Simulation summary

Formula  Space group  Case  Method  Atomic volume [Å³/atom]  measured
cubic PbNdZnTaO₆  F4̄3m, no. 216  at 20 GPa  PBE  11.8  -
tetragonal NaMnVF₆ (sodium manganese vanadium fluoride)  P4₂nm, no. 102  +0.5% biaxial strain in the (001) plane  CHGNet 0.3.0 (machine-learned potential)  13.5  -
trigonal Ba₂TiNbS₆ (barium titanium niobium sulfide)  P3̄m1, no. 164  -2.4% uniaxial strain along [1-100]  PBEsol  22.1  -
rhombohedral Mn₂TiSnO₆ (manganese titanium tin oxide)  R3, no. 146  -  MACE-MPA-0 (machine-learned potential)  11.9  -
monoclinic In₃Ga₂Sb₅ (indium gallium antimonide)  Cm, no. 8  -1.2% uniaxial strain along [100]  r2SCAN  32.4  -
monoclinic In₃Al₃P₄As₂  Cm, no. 8  +0.8% biaxial strain in the (010) plane  PBEsol  23.9  -
monoclinic Li₂GaAlO₄ (lithium gallium aluminum oxide)  C2/m, no. 12  -  PBEsol  8.5  -
AlSc4N5  I4/m  -0.75% uniaxial strain along [001]  PET-MAD-S 1.6 (machine-learned potential)  10.7  -
InGaO3  R-3  -2% biaxial strain in the (0001) plane  PBE  11.3  unstrained InGaO3 (P63/mmc): volume 11.42 Å³/atom (diffraction)
Ni2Si  Fm-3m  -  PBE  12.5  Ni2Si (P63/mmc): volume 10.51 Å³/atom (diffraction)
orthorhombic InGaAlN₃ (indium gallium aluminum nitride)  Imm2, no. 44  -  MACE-MPA-0 (machine-learned potential)  12.6  -
body-centered cubic V  -  -  r2SCAN  13.3  volume 13.85 Å³/atom (diffraction)
Ta2NbWAl12  Pmmm  at 5 GPa  PBEsol  14.9  -
trigonal Ga₂AlN₂As  P3m1, no. 156  +1.2% uniaxial strain along [11-20]  MACE-MPA-0 (machine-learned potential)  14.5  -
hexagonal YNbSe₂Te₂  P6̄m2, no. 187  at 8 GPa  r2SCAN+D3(BJ)  23.7  -
orthorhombic GaAlN₂ (gallium aluminum nitride)  Pmn2₁, no. 31  -  PBE  11.2  -
orthorhombic Ti₂SnSiO₈  Pmmm, no. 47  at 8 GPa  SevenNet-0 (machine-learned potential)  10.3  -
tetragonal Hf₂ZrTiO₈ (hafnium zirconium titanium oxide)  P4̄2m, no. 111  -0.75% biaxial strain in the (001) plane  PET-OMat-S (machine-learned potential)  10.9  -
rhombohedral SnSiGe₂  R3m, no. 160  +0.8% uniaxial strain along [0001]  PET-MAD-S 1.6 (machine-learned potential)  25.1  -
cubic Ag  Im3̄m, no. 229  -  LDA  16.1  Ag (Fm-3m): volume 16.87 Å³/atom (diffraction)
shandite-type Rh₃Pb₂S₂  -  +1% biaxial strain in the (0001) plane  PBEsol  18.8  -
HgBeS2  P3m1  -  PET-OMat-S (machine-learned potential)  20.0  -
hexagonal Ga₂Se₃ (gallium selenide)  P6₁22, no. 178  -  PET-OMat-S (machine-learned potential)  26.5  Ga2Se3 (Cc): volume 24.56 Å³/atom (diffraction)
trigonal NaInB₂C₂  P3̄m1, no. 164  -  PET-OMat-S (machine-learned potential)  11.1  -
rhombohedral InGa₆As₇ (indium gallium arsenide)  R3m, no. 160  -  GFN1-xTB (tight binding)  24.2  -
hexagonal WReS₂Se₂  P6̄m2, no. 187  +2.25% biaxial strain in the (0001) plane  r2SCAN+rVV10  19.4  -
tetragonal Na₂CaOF₂  P4/mmm, no. 123  -  PET-OMat-S+D3(BJ) (machine-learned potential)  16.5  -
orthorhombic CdZnO₂ (cadmium zinc oxide)  Pmc2₁, no. 26  +1.5% uniaxial strain along [100]  PET-OMat-S (machine-learned potential)  14.6  -
rocksalt LaS  -  -1% biaxial strain in the (001) plane  PBE  24.9  unstrained LaS (Fm-3m): volume 24.24 Å³/atom (diffraction)
Hf2TiC3  P-3m1  -  PBE  11.8  -
cubic Ni₄TiSiO₈  F4̄3m, no. 216  -0.8% uniaxial strain along [001]  PBEsol  9.6  -
tetragonal intermetallic NaW₇  P4̄m2, no. 115  +1.5% biaxial strain in the (110) plane  PBE  16.8  -